Calculated properties

Crystal & Space group & Case & Functional & Remark & Mean atomic volume [Å3/atom] & experiment \\
\hline
AlGaB2N4 & R3m & -1% biaxial strain in the (0001) plane & DFT (PBEsol) & - & 8 & - \\
CdCs2S2 & Ibam & +0.8% biaxial strain in the (010) plane & r2SCAN meta-GGA & - & 36 & - \\
HgZnPd2Pt8 & I4/mmm & - & HSE06 hybrid DFT & - & 15 & - \\
SrO2 & Cmcm & -1% uniaxial strain along [100] & r2SCAN+D4 & - & 17 & unstrained SrO2 (I4/mmm): volume = 13.76 Å³/atom (diffraction) \\
Pt3Pd3Ag3InGa2 & Cmm2 & - & r2SCAN meta-GGA & - & 16 & - \\
Sn3S2Se4 & P3m1 & - & r2SCAN+D3(BJ) & - & 25 & - \\
Al4InN5 & Imm2 & - & r2SCAN meta-GGA & - & 11 & - \\
Ag3As & Pm-3m & - & WC & - & 30 & - \\
HgCd2S2Te & Imm2 & - & Stillinger-Weber (force field) & - & 28 & - \\
cubic perovskite MoBaO3 & Pm-3m & +0.5% uniaxial strain along [001] & HSE12s & - & 13 & - \\
ZnCdSeTe & Pmm2 & +2% biaxial strain in the (001) plane & Stillinger-Weber (force field) & - & 29 & - \\
NiAu & P4/nmm & at 6 GPa & r2SCAN+rVV10 & - & 13 & - \\
V4GaSiC2 & P-6m2 & - & r2SCAN+SOC & - & 11 & - \\
Zn4CdS5 & R3m & - & HSE06 hybrid DFT & - & 21 & - \\
Nb2N & P63/mmc & - & r2SCAN meta-GGA & - & 14 & - \\
AlSr & Pm-3m & - & r2SCAN+D3(BJ)+SOC & - & 30 & - \\
Ga3Ir2Ti3 & P-62m & - & DFT (PBEsol) & - & 15 & - \\
MgH4O2Br2 & C2/m & - & SevenNet-l3i5 (machine-learned potential) & - & 16 & - \\
BaBrI & P4/nmm & - & DFT (PBEsol) & - & 37 & - \\
GaAu2 & P63/mmc & - & r2SCAN meta-GGA & - & 19 & GaAu2 (Cmc21): volume = 16.81 Å³/atom (diffraction) \\
SnGe3C2 & P3m1 & at 5 GPa & SOGGA & - & 16 & - \\
NbY3O7 & Cmcm & - & r2SCAN+D3(BJ)-ATM & - & 13 & - \\
BaBO3 & P1 & at 1.5 GPa & DFT (PBEsol) & doubtful: two programs disagree under PBEsol & 15 & - \\
cadmium sulfide (CdS) & R3m & - & PET-OMat-S+D3(BJ) (machine-learned potential) & - & 25 & CdS (F-43m): volume = 24.81 Å³/atom (diffraction) \\